formula	space group	case	theory	remark	result	experimental value
lithium barium arsenide LiBaAs	P6₃/mmc, no. 194	-	HSE06	-	calculated band gap 1.56 eV	-
alpha-Li₂O	-	(110) in-plane biaxial strain of +1.6%	PBEsol	without LO-TO splitting	highest Γ-point phonon frequency 529 cm⁻¹	unstrained Li2O (antifluorite, Fm-3m): highest zone-centre phonon = 520 cm⁻¹ (powder, Raman spectroscopy)
potassium gallium bromide KGaBr₃	C2/m, no. 12	-	PBEsol	-	orientationally averaged electronic relative permittivity ε_r,∞ 3.156; isotropically averaged refractive index n(λ → ∞) 1.777	-
Mo2SSe2Te	Pm	-1% biaxial strain in the (001) plane	MVS	-	calculated band gap 1.02 eV	-
Ba₂CaSiO	C2/m, no. 12	-	LDA	doubtful: it includes the strain energy of another functional's geometry	E_form -1.39 eV per atom	-
rubidium cadmium iridium chloride RbCdIrCl₆	P312, no. 149	-	HSE06	-	average volume per atom 30.3 Å³ per atom	-
Cu₂TlAlSeS₃	P1, no. 1	-	SevenNet-l3i5 (machine-learned potential)	-	E_form -0.51 eV per atom	-
lutetium aluminum oxide LuAlO₃	P2₁/m, no. 11	-	PET-OMAD-S (machine-learned potential)	-	bulk modulus B_0 117 GPa	-
Fe₄AsP	Imma, no. 74	-	r2SCAN	not the ground state; doubtful	Γ-point frequency of the computational cell's topmost phonon branch 333.6 cm⁻¹	-
Zr₂MoRh intermetallic	Fm3̄m, no. 225	-	HSE06	-	N(E) within ~0.2 eV of E_F 0.512 states/eV per atom; mean Fermi velocity ⟨v_F⟩ 5.766 10⁵ m/s	-
Cu3PTe4	P-43m	-	r2SCAN	without LO-TO splitting	highest Γ-point phonon frequency 257 cm⁻¹	-
Sc₂CuIn intermetallic	P4/mmm, no. 123	using the Sc₂AuIn cell parameters	PBEsol	-	in-plane ρλ product 12.74 10⁻¹⁶ Ω m²; out-of-plane (c-axis) ρλ product 15.23 10⁻¹⁶ Ω m²	-